Simulation summary

Formula	Symmetry	Case	measured	Functional	Remark	Result
ScZrAuZn	P4mm	Mn substituting for Zr, 1 in 8	-	DFT-r2SCAN	-	average DOS within approximately ±0.4 eV of the Fermi level 0.736 states/eV per atom; spin polarization ratio near the Fermi energy -1.42 %; cell spin magnetic moment 4.717 μB; maximum spin magnetic moment on a single atom 4.135 μB
tetragonal Fe3Pt	I4/mmm	(100) facet, 5.5 Å thin film	-	DFT-PBEsol	doubtful	total magnetic moment per atom 2.23 μB/atom
tetragonal ordered Zr1.5Ti0.5NbSb	I4mm	-	-	PET-OMat-S (machine-learned potential)	-	S-wave velocity of the polycrystalline material 2.464 km/s; elastic Debye temperature θD 300.1 K
Ca6AuSb2	-	(10-10) film, thickness: approx. 14 Å, indexing: ordered cell, substitution: La for outermost Ca	-	DFT-r2SCAN	-	work function φ 2.70 eV
monoclinic ordered Ga0.5Al0.5P0.5Sb0.5	Cm	-	-	HISS	-	calculated electronic band gap 1.21 eV
tetragonal LiCdPSe4	I-4	(100) facet, 9.3 Å thin film	-	r2SCAN+D3(BJ)	-	calculated smallest direct gap 2.309 eV
tetragonal barium metatitanate	-	tungsten-on-titanium substitution (WTi), substituted fraction x = 1/8	-	mTASK	doubtful	cell spin magnetic moment 2 μB
monoclinic TiVSi4	C2/m	(001) facet, 14.2 Å thin film	-	r2SCAN+rVV10	-	average DOS within approximately ±0.2 eV of the Fermi level 0.393 states/eV per atom
perovskite lanthanum lutetium oxide	-	yttrium-on-lutetium substitution (YLu), substituted fraction x = 1/8	LaLuO3 (Pnma): optical gap 5.6 eV (at an unstated temperature, on a single crystal)	DFT-r2SCAN	-	calculated widest DOS gap near the Fermi level EF 4.668 eV; calculated occupied-unoccupied gap 4.668 eV
orthorhombic Pd6AuCu2Sn3	Pmmm	neutral antisite copper on the tin sublattice (CuSn) (next to 2 Au, 2 Cu and 8 Pd), pure-element reservoirs, 24-atom supercell	-	r2SCAN+D3(BJ)-ATM	-	formation enthalpy 0.59 eV
monoclinic ZrPd6Au2	C2/m	neutral missing zirconium atom (VZr), supercell size: 36 atoms	-	DFT-r2SCAN	-	average outward displacement of the defect's nearest neighbors -0.027 Å; displacement d_max of the most displaced host atom 0.079 Å
tetragonal Ca2LaY	P4mm	(110) facet, 7.9 Å thin film	-	HSE12s+SOC	doubtful: it includes the strain energy of another functional's geometry	E_surf 0.62 J/m²